| crystal | space group | case | functional | remark | result | experiment |
|---|---|---|---|---|---|---|
| trigonal W₅SiN₆ | P3m1, #156 | - | SCAN | - | density of states within about 0.4 eV of the Fermi level 0.481 states/eV per atom | - |
| BaGd2S3 | C2/m | on the lattice of BaGd2Se3 | hybrid DFT (HSE06) | - | density of states within about 0.4 eV of the Fermi level 0.350 states/eV per atom; largest spin moment on one atom 7.179 μB | - |
| orthorhombic hafnium cobalt germanide HfCoGe | Pnma, #62 | uniaxial ε_[010] = +1.5%, ε⊥ = 0 | BEEF-vdW | - | density of states within about 0.4 eV of the Fermi level 0.750 states/eV per atom; energy relative to the unstrained cell 2.631 meV/atom; uniaxial stress, positive in tension 3.606 GPa | - |
| hexagonal Cr₅Ge₃C | P6₃/mcm, #193 | uniaxial strain ∥ [0001]: -2.4% | DFT (PBEsol) | - | density of states within about 0.4 eV of the Fermi level 0.968 states/eV per atom; spin polarisation near the Fermi level -3.69 %; largest spin moment on one atom 0.727 μB; energy relative to the unstrained cell 5.922 meV/atom; uniaxial stress, positive in tension -6.133 GPa | - |
| cubic Cu₃CoMo₄Nb₄Ti₄ | P4̄3m, #215 | - | DFT (PBEsol) | - | density of states within about 0.4 eV of the Fermi level 0.893 states/eV per atom; spin polarisation near the Fermi level -0.32 %; largest spin moment on one atom 0.793 μB | - |
| orthorhombic ordered Hf₀.₅Ti₀.₅Cr₂ | Pmma, #51 | uniaxial strain ∥ [100]: -4.5% | vdW-DF3-opt2 | - | density of states within about 0.4 eV of the Fermi level 0.740 states/eV per atom | - |
| orthorhombic ordered Ta₀.₅Nb₀.₅B₂ | Cmmm, #65 | - | DFT (r2SCAN) | - | density of states within about 0.4 eV of the Fermi level 0.304 states/eV per atom; energy relative to the P6/mmm order -0.009 meV/atom | - |
| monoclinic Ru-Cu-Al compound Ru₂CuAl₆ | C2/m, #12 | ordered C2/m structure | r2SCAN+SOC | - | density of states within about 0.4 eV of the Fermi level 0.446 states/eV per atom; energy relative to the Immm order -0.916 meV/atom | - |
| Ta6W5Mo | Immm | - | HISS | - | density of states within about 0.4 eV of the Fermi level 0.658 states/eV per atom | - |
| Ti3Bi2Sb | Cmcm | - | DFT (r2SCAN) | - | density of states within about 0.4 eV of the Fermi level 0.687 states/eV per atom | - |
| monoclinic tin platinum selenide SnPt₄Se₁₀ | C2/m, #12 | under an applied pressure of 3 GPa | DFT (LDA) | - | density of states within about 0.4 eV of the Fermi level 0.222 states/eV per atom | - |
| monoclinic tantalum vanadium boride TaV₃B₄ | Cm, #8 | ordered Imm2 structure | DFT (PBEsol) | - | density of states within about 0.4 eV of the Fermi level 0.311 states/eV per atom; energy relative to the Cm order -3.152 meV/atom | - |
| orthorhombic cadmium tin arsenide CdSnAs₂ | Ama2, #40 | (001)-plane biaxial strain: -0.75% | DFT (r2SCAN) | - | density of states within about 0.4 eV of the Fermi level 0.100 states/eV per atom; energy relative to the unstrained cell 0.739 meV/atom; mean in-plane stress, positive in tension -0.493 GPa | - |
| hexagonal Pd-Ni compound Pd₃Ni₁₃ | P6̄m2, #187 | under an applied pressure of 10 GPa | SOGGA | - | density of states within about 0.4 eV of the Fermi level 1.540 states/eV per atom; spin polarisation near the Fermi level -61.11 %; largest spin moment on one atom 0.679 μB | - |
| tetragonal ytterbium iron germanide YbFe₂Ge₂ | I4/mmm, #139 | ferromagnetic (110) sheets with alternating magnetization | DFT (r2SCAN) | doubtful | density of states within about 0.4 eV of the Fermi level 2.664 states/eV per atom; largest spin moment on one atom 2.632 μB | - |
| monoclinic Sn₃TiSSe₇ | Pm, #6 | (001)-plane biaxial strain: -0.8% | rev-vdW-DF2 | - | density of states within about 0.4 eV of the Fermi level 0.339 states/eV per atom; energy relative to the unstrained cell 0.918 meV/atom; mean in-plane stress, positive in tension -0.711 GPa | - |
| orthorhombic tungsten molybdenum chromium carbide WMo₂CrC₄ | Imm2, #44 | ordering with Imm2 symmetry, 67% of pairs unlike | optB88-vdW | - | density of states within about 0.4 eV of the Fermi level 0.269 states/eV per atom | - |
| orthorhombic ordered TiCoSi₀.₅Ge₀.₅ | Pmc2₁, #26 | ordering with Pmc21 symmetry, 25% of pairs unlike | DFT (PBEsol) | - | density of states within about 0.4 eV of the Fermi level 0.768 states/eV per atom | - |
| In3S4 | Fd-3m | - | WC | - | density of states within about 0.4 eV of the Fermi level 0.332 states/eV per atom | - |
| orthorhombic vanadium iron carbide VFe₂C | Pna2₁, #33 | uniaxial strain ∥ [100]: -0.75% | DFT (PBEsol) | - | density of states within about 0.4 eV of the Fermi level 0.967 states/eV per atom; spin polarisation near the Fermi level -14.73 %; largest spin moment on one atom 0.725 μB; energy relative to the unstrained cell 0.600 meV/atom; uniaxial stress, positive in tension -2.558 GPa | - |
| tetragonal zirconium cobalt germanide ZrCo₂Ge₃ | I4/mmm, #139 | - | vdW-DF-cx | - | density of states within about 0.4 eV of the Fermi level 0.641 states/eV per atom | - |
| monoclinic Mn-Co-Pt compound MnCo₂Pt₈ | C2/m, #12 | - | rMS-RPBEl | - | density of states within about 0.4 eV of the Fermi level 0.869 states/eV per atom; spin polarisation near the Fermi level -5.60 %; largest spin moment on one atom 3.875 μB | - |
| Lu3O8 | P-62m | - | LDA+U | - | density of states within about 0.4 eV of the Fermi level 0.948 states/eV per atom | - |
| orthorhombic Ta-W-Al compound Ta₃WAl₁₂ | Immm, #71 | - | DFT (PBEsol) | - | density of states within about 0.4 eV of the Fermi level 0.284 states/eV per atom | - |
| LiMgPdSn | P4/nmm | - | rev-vdW-DF2 | - | density of states within about 0.4 eV of the Fermi level 0.285 states/eV per atom | - |
| triclinic Ni-Pd-Au-In compound Ni₂Pd₂Au₃In₂ | P1, #1 | ordered Cm structure | DFT (r2SCAN) | - | density of states within about 0.4 eV of the Fermi level 0.529 states/eV per atom | - |
| BaMg6Li2Au2 | Amm2 | - | DFT (r2SCAN) | - | density of states within about 0.4 eV of the Fermi level 0.519 states/eV per atom | - |
| tetragonal Al₂CuCoRu₂Ti₂ | P4̄m2, #115 | ordering with P4̄m2 symmetry, 100% of pairs unlike | BLYP | - | density of states within about 0.4 eV of the Fermi level 0.587 states/eV per atom | - |
| rhombohedral lanthanum nickel aluminum oxide La₂NiAlO₆ | R3̄, #148 | non-spin-polarized | LDA+U | - | density of states within about 0.4 eV of the Fermi level 0.341 states/eV per atom | - |
| tetragonal iron boride Fe₂B | I4/mcm, #140 | FM configuration | hybrid DFT (HSE06) | - | density of states within about 0.4 eV of the Fermi level 0.255 states/eV per atom; spin polarisation near the Fermi level -23.47 %; largest spin moment on one atom 2.666 μB | Fe2B (tetragonal CuAl2-type, I4/mcm): ordered moment = 1.9 μB (for Fe) |
| orthorhombic uranium ruthenium boride URuB₄ | Cmmm, #65 | uniaxial strain ∥ [001]: +1% | HSEsol | - | density of states within about 0.4 eV of the Fermi level 0.352 states/eV per atom | - |
| Mg4La2AuAg | Amm2 | Amm2 order with 44% unlike pairs | DFT (PBEsol) | - | density of states within about 0.4 eV of the Fermi level 0.644 states/eV per atom; energy relative to the Amm2 order with 67% unlike pairs -1.057 meV/atom | - |